Computed values

formula, symmetry, case, functional, remark, electron effective mass [m_e], observed
ZrHfBa2F12, C222, -, DFT (PBEsol), doubtful, 8.25, -
BiAl2SbO8, Immm, -, MS1, -, 0.20, -
Zr3Cd2O8, C2/m, -, DFT (PBEsol), -, 0.47, -
C3H6N8, P-1, pressurized to 4 GPa, HSE06+D3(BJ), -, 3.55, -
C18H12N4, P-1, pressurized to 2 GPa, SCC-DFTB+LJ (tight binding), -, 2.39, -
Sc3Ga2N5, I-4m2, -, optPBE-vdW, doubtful, 0.91, -
tetragonal scheelite VBiO4, -, -0.8% isotropic strain within the (001) plane, DFT (PBEsol), -, 1.02, -
XeF2, I4/mmm, -, HSE06+D3, -, 1.39, -
Nb6BaO16, Amm2, -, DFT (PBEsol), doubtful, 0.55, -
LiLa2O3H, Immm, +3% shear strain between [100] and [010], HSE06 hybrid DFT, -, 0.58, -
Cs6OSe2, P-3m1, pressurized to 1.5 GPa, DFT-LDA, -, 0.45, -
KO, Cmce, "ε_[100] = +0.75%, uniaxial", DFT-LDA, -, 0.95, -
Li2ZnBr2I2, P1, -1% uniaxial strain along [010], GLLB-SC, -, 0.50, -
CuGaSi2O6, R3, at 20 GPa, TASK, -, 0.45, -
C8H26Al2N4, P-1, pressurized to 1.5 GPa, r2SCAN+D3(BJ), doubtful: the cell isn't fully relaxed, 1.05, -
Be2Pb2S3Se, R3m, -, r2SCAN meta-GGA, -, 0.53, -
TaAgLi2Se2S2, Fmm2, -, DFT (PBEsol), -, 0.50, -
CH4N2S, P-421m, -, HSE06+D3, -, 1.65, -
C4H8N2S2, C2/c, pressurized to 6 GPa, HISS, -, 1.46, -
zincite (ZnO), -, "under biaxial strain of +2.4% in the (10-10) plane, other dimensions fixed", r2SCAN meta-GGA, -, 0.18, unstrained ZnO (P63mc): electron mass = 0.24 mₑ
Al2GeS, I-42d, pressurized to 4 GPa, optB88-vdW, -, 0.31, -
MoBaSe4, I41/a, -, r2SCAN meta-GGA, -, 1.03, -
C2HgN2Se2, P21/c, -, TASK, -, 1.19, -
YNa2SbO4, P2/m, -, optB88-vdW, -, 0.44, -
Al3B4N7, R3m, "ε_[11-20] = +0.5%, uniaxial", r2SCAN meta-GGA, doubtful, 0.42, -
Ge6HfSe8, R-3, -, r2SCAN+rVV10, -, 0.40, -
ZnLiAs, P63mc, -, M11-L, -, 0.22, -
SnH7N3O3, P21/c, -, DFT-LDA, -, 3.76, -
UNa2O4, Pbam, -, HSE06 hybrid DFT, doubtful, 7.06, -
MoS2, P-6m2, at 2 GPa, AK13, -, 0.74, "MoS2 (P63/mmc): electron mass = 0.85 m_e (approximate, electron-doped surface layer, density of order 1e13 cm-2, ARPES)"
Bi2OS2, P4/nmm, pressurized to 2 GPa, vdW-DF-cx, -, 0.22, -
Ca2MgMoO6, C2/m, -, DFT (PBEsol), -, 1.31, -